First-principles data

HfZr<sub>3</sub>O<sub>8</sub> (space group Amm2, orthorhombic); HSE06@PBE; calculated maximum bandgap in the neighbourhood of the Fermi energy 6.177 eV; calculated highest occupied to lowest unoccupied eigenvalue gap 6.177 eV
NbWMo<sub>2</sub>Se<sub>8</sub> (space group P-6m2, hexagonal), neutral W-on-Mo antisite defect (W<sub>Mo</sub>), 36-atom simulation cell; rev-vdW-DF2; N(E) within ~0.4 eV of E<sub>F</sub> 0.253 states/eV per atom
δ-titanium(II) hydride (space group Fm-3m, cubic), (111)-oriented surface, 10.2 Å thin film; DFT (PBE); E<sub>surf</sub> 1.3 J/m^2
AgTa<sub>2</sub>Sb<sub>3</sub> (space group P-4m2, tetragonal), Hg at the Ag position (Hg<sub>Ag</sub>), substituted fraction x = 1/4; SevenNet-l3i5 (machine-learned potential); substitution energy 0.2 eV
YSc<sub>2</sub>AlN<sub>4</sub> (space group R3m, rhombohedral), neutral missing Sc atom (v<sub>Sc</sub>) (site 2 of 2), 32-atom simulation cell; DFT (PBEsol) (remark: doubtful: the moment doesn't fit the electron count, so bands are partly filled on this k-mesh); total spin magnetic moment of the cell 1.153 μ_B; largest local spin magnetic moment μ<sub>spin</sub> 0.134 μ_B
Ga<sub>2</sub>PAs (space group P3m1, trigonal), Ge at the Ga position (Ge<sub>Ga</sub>) (site 4 of 6), substituted fraction x = 1/18; HSEsol; calculated highest occupied to lowest unoccupied eigenvalue gap 0.000 eV
Ti3CN2 (space group P-3m1); PET-MAD-S 1.6 (machine-learned potential); lowest optical phonon frequency at Γ (imaginary shown as negative) 173.5 1/cm
MgCd<sub>3</sub>S<sub>2</sub>Se<sub>2</sub> (space group Cm, monoclinic); PET-MAD-S 1.6 (machine-learned potential); V/N 26 A^3/atom
indium metal (space group I4/mmm, tetragonal), (101)-oriented surface, 16.6 Å thin film; DFT (PBE); E<sub>surf</sub> 0.3 J/m^2; vs expt.: In (I4/mmm): mean surface energy = 0.63 J/m² (generally measured just below the melting point)
marcasite-type RuSb2 (space group Pnnm), Pb substituting for Sb, 1 in 16; PET-MAD-S 1.6+D3(BJ) (machine-learned potential); substitution energy 0.9 eV
zinc-blende SiGe, (110)-oriented surface, H-passivated thin film, t = 21.8 Å; DFT (PBE); nucleus-to-nucleus film thickness excluding hydrogen atoms 19.76 Å; closest contact distance among atoms other than hydrogen 2.409 Å
PtPdGeSi (space group Pmn2<sub>1</sub>, orthorhombic); PET-MAD-S 1.6 (machine-learned potential); E<sub>f</sub> -0.5 eV/atom
pyrophanite (manganese metatitanate); DFT (PBE); largest local spin magnetic moment μ<sub>spin</sub> 4.590 μ_B; vs expt.: ordered moment = 4.529 μB (for Mn, 5 K, neutron powder diffraction)
VTaO<sub>4</sub> (space group Cmmm, orthorhombic), (010)-oriented surface, 6.7 Å thin film; DFT (PBEsol); N(E) within ~0.2 eV of E<sub>F</sub> 0.469 states/eV per atom; degree of spin polarisation around E<sub>F</sub> 99.97 %; largest local spin magnetic moment μ<sub>spin</sub> 1.353 μ_B
W<sub>2</sub>Mo<sub>2</sub>SeTe<sub>7</sub> (space group P3m1, trigonal), neutral missing W atom (v<sub>W</sub>) (next to 3 Se and 3 Te), 36-atom simulation cell; DFT-LDA; largest local spin magnetic moment μ<sub>spin</sub> 0.001 μ_B
In<sub>2</sub>PAs (space group R3m, rhombohedral), (11-20)-oriented surface, 8.6 Å thin film; DFT (PBE); average distance from each atom to its closest neighbor 2.584 Å; extent of the slab's atomic coordinates along the surface normal 7.164 Å; minimum interatomic distance 2.551 Å
InGa<sub>2</sub>P<sub>3</sub> (space group P3m1, trigonal), Sn at the Ga position (Sn<sub>Ga</sub>) (site 1 of 2), substituted fraction x = 1/8; r2SCAN meta-GGA (remark: doubtful); substitution energy 1.8 eV
WMoSe<sub>3</sub>Te (space group P3m1, trigonal); PBE+D3(BJ); V/N 21 A^3/atom
gallium bismide (space group P4/nmm, tetragonal), (001)-oriented surface, 9.4 Å thin film; DFT (PBEsol); average distance from each atom to its closest neighbor 2.887 Å; extent of the slab's atomic coordinates along the surface normal 8.075 Å; minimum interatomic distance 2.861 Å
GeSi7 (space group Pm); r2SCAN meta-GGA; cell parameter a 6.363 Å; lattice constant b 3.849 Å; c-axis lattice parameter 6.661 Å
Al<sub>4</sub>C<sub>2</sub>Si (space group R-3m, rhombohedral); PET-OMAD-S (machine-learned potential); isotropic shear modulus μ (Hill approximation) 56.98 GPa; Hill Young's modulus E<sub>H</sub> 147.6 GPa; second-order elastic constant C<sub>11</sub> 174.7 GPa; second-order elastic constant C<sub>12</sub> 91.39 GPa; second-order elastic constant C<sub>13</sub> 80.22 GPa; second-order elastic constant C<sub>33</sub> 234.5 GPa
GaAlAs<sub>2</sub> (space group Cm, monoclinic), (010)-oriented surface, 10.0 Å thin film; DFT (PBEsol); calculated VBM–CBM gap 1.3 eV
HfZr<sub>2</sub>S<sub>6</sub> (space group P-3m1, trigonal), (11-20)-oriented surface, 7.0 Å thin film; DFT (PBE); valence band maximum below the vacuum level 5.3 eV
marcasite-type RuP2 (space group Pnnm), (010) surface, 11.7 Å film; DFT (PBEsol); average distance from each atom to its closest neighbor 2.240 Å; extent of the slab's atomic coordinates along the surface normal 10.36 Å; minimum interatomic distance 2.198 Å